{"formula": "NaLaHf2O6", "sg": "P4/mmm", "case": "at 3 GPa", "xc": "GGA-PBEsol", "volume [Å³/atom]": 13.3}
{"formula": "NiPdPtRu3", "sg": "No. 25", "xc": "GGA-PBEsol", "volume [Å³/atom]": 13.4}
{"formula": "Hg2AsF", "sg": "No. 187", "xc": "GGA-PBE", "volume [Å³/atom]": 24.6}
{"formula": "B6P", "sg": "No. 166", "xc": "CHGNet 0.3.0 (machine-learned potential)", "volume [Å³/atom]": 8.8}
{"formula": "ZnCa2N2", "sg": "No. 139", "case": "+1.6% biaxial strain parallel to (001)", "xc": "PET-MAD-S 1.6 (machine-learned potential)", "volume [Å³/atom]": 16.4, "experiment": "unstrained ZnCa2N2 (I4/mmm): volume = 16.26 Å³/atom (diffraction)"}
{"formula": "MoNb5C3N3", "sg": "No. 156", "case": "-0.75% biaxial strain parallel to (0001)", "xc": "SevenNet-l3i5 (machine-learned potential)", "volume [Å³/atom]": 10.9}
{"formula": "rutile VO2", "sg": "P42/mnm", "xc": "GGA-PBE", "volume [Å³/atom]": 10.0, "experiment": "volume = 9.77 Å³/atom (diffraction)"}
{"formula": "Al2GaInP4", "sg": "No. 6", "case": "uniaxial strain ε = -0.75% along [010]", "xc": "PET-MAD-S 1.6 (machine-learned potential)", "volume [Å³/atom]": 21.6}
{"formula": "AgZn2InSe4", "sg": "Cm", "xc": "MACE-MPA-0 (machine-learned potential)", "volume [Å³/atom]": 26.3}
{"formula": "AlInAsSb", "sg": "No. 160", "xc": "PET-MAD-S 1.6 (machine-learned potential)", "volume [Å³/atom]": 28.6}
{"formula": "GdTiGe", "sg": "I4/mmm", "case": "-1% biaxial strain in the (001) plane", "xc": "PET-OMat-S (machine-learned potential)", "volume [Å³/atom]": 21.3, "experiment": "unstrained GdTiGe (I4/mmm): volume = 21.43 Å³/atom (diffraction)"}
{"formula": "rock salt GaN", "sg": "No. 225", "xc": "GFN1-xTB (tight binding)", "volume [Å³/atom]": 11.1, "experiment": "GaN (P63mc): volume = 11.52 Å³/atom (diffraction)"}
{"formula": "GaIn4As3Sb2", "sg": "No. 8", "xc": "GGA-PBEsol", "volume [Å³/atom]": 29.4}
{"formula": "Mg3Si2GeP6", "sg": "No. 157", "xc": "r²SCAN", "volume [Å³/atom]": 21.6}
{"formula": "ZnSiN2", "sg": "No. 14", "case": "-1% biaxial strain parallel to (001)", "xc": "SevenNet-l3i5 (machine-learned potential)", "volume [Å³/atom]": 11.0}
{"formula": "Hg2MnNaF7", "sg": "No. 74", "xc": "PBE+U", "volume [Å³/atom]": 15.3}